Computed values

compound	symmetry	system	functional	result	experiment
TaZrBa2O6	Fm-3m, cubic	-	DFT-r2SCAN	mass per unit volume 7.475 g/cm^3; mean nearest-neighbour (NN) spacing 2.216 Å; lattice parameter along the a axis 8.297 Å; mean bond length between the Zr site and its 6 nearest neighbours 2.125 Å	-
NiAs-type titanium(II) selenide	-	+2% biaxial strain in the (11-20) plane	DFT-PBEsol	average volume per atom 16.9 Å^3/atom	unstrained TiSe (P63/mmc): volume 17.06 Å³/atom (diffraction)
zirconium trisulphide (ZrS3)	P21/m, monoclinic	-	HSE06+D3	shortest Zr–X distance (X in the first shell) 2.596 Å; d_max from Zr to its first coordination shell 2.715 Å	-
Cd3Hg2S4Se	R3m, rhombohedral	+2% biaxial strain in the (0001) plane	Stillinger-Weber (force field)	minimum optical phonon frequency ω_min at the Γ point (imaginary modes negative) 38.47 1/cm	-